Simulation summary

| compound | space group | functional | remark | result | experiment |
|---|---|---|---|---|---|
| Tb₂Au₃Tl₁₁ | P4/mmm, No. 123 | r2SCAN | - | formation enthalpy -0.26 eV per atom | - |
| K₂AgP | Cmcm, No. 63 | HSE06 | - | formation enthalpy -0.38 eV per atom | - |
| Ti₅Se₄S₂Cl₈ | P3, No. 143 | r²SCAN+rVV10 | - | crystal density 3.02 g cm⁻³; energy relative to competing phases 27 meV/atom; cohesive energy (E_coh) 4.36 eV per atom | - |
| CsMgAs | P6₃/mmc, No. 194 | r²SCAN+rVV10 | - | formation enthalpy -0.69 eV per atom | - |
| RbSbAs | C2/m, No. 12 | r²SCAN+rVV10 | - | crystal density 4.46 g cm⁻³; energy relative to competing phases 17 meV/atom; cohesive energy (E_coh) 2.65 eV per atom | - |
| BaMnSbF | P4/nmm | r²SCAN+U | - | V/N 25.2 Å³/atom | - |
| FePO4·H2O | C2/c | r²SCAN+U+rVV10 | - | crystal density 3.25 g cm⁻³; energy relative to competing phases -25 meV/atom | - |
| Rb2CaMgH6 | Fm-3m | G0W0 from r²SCAN | - | theoretical direct–fundamental quasiparticle gap difference (G₀W₀, electron–hole interaction neglected) 0.00 eV | - |
| Sr₂CoIrO₆ | C2/m, No. 12 | r²SCAN+U | - | net magnetization 0.00 μB/atom | - |
| Co2Ni | Pnma | r2SCAN | - | maximum magnetic moment on an individual atom 1.96 μB; μ_0M_s 1.60 T; magnitude of the spin polarization at the Fermi level 60 %; energy of the lowest non-ferromagnetic order relative to the ferromagnetic state 141 meV per magnetic atom | - |
| Sr₂Ir₃Zn₁₄ | R-3m, No. 166 | r2SCAN | - | formation enthalpy -0.31 eV per atom | - |
| Na3Mn2Sb3O12 | P1 | r²SCAN+U | the magnetic order is undecided | net magnetization 0.10 μB/atom | - |
| YAu9 | C2/m | r2SCAN | - | shear modulus 19 GPa; Young's modulus of elasticity 53 GPa | - |
| Cs₇Pb₂Bi₃Sb₆ | R3m, No. 160 | r²SCAN+rVV10 | - | net magnetization 0.00 μB/atom | - |
| magnesium aluminate | Imma, No. 74 | r2SCAN | - | V/N 9.3 Å³/atom | MgAl2O4 (Fd-3m): volume = 9.45 Å³/atom (diffraction) |
| ReCoBe | Imma, No. 74 | r2SCAN | - | maximum magnetic moment on an individual atom 0.96 μB; μ_0M_s 0.33 T; magnitude of the spin polarization at the Fermi level 54 %; energy of the lowest non-ferromagnetic order relative to the ferromagnetic state 6 meV per magnetic atom | - |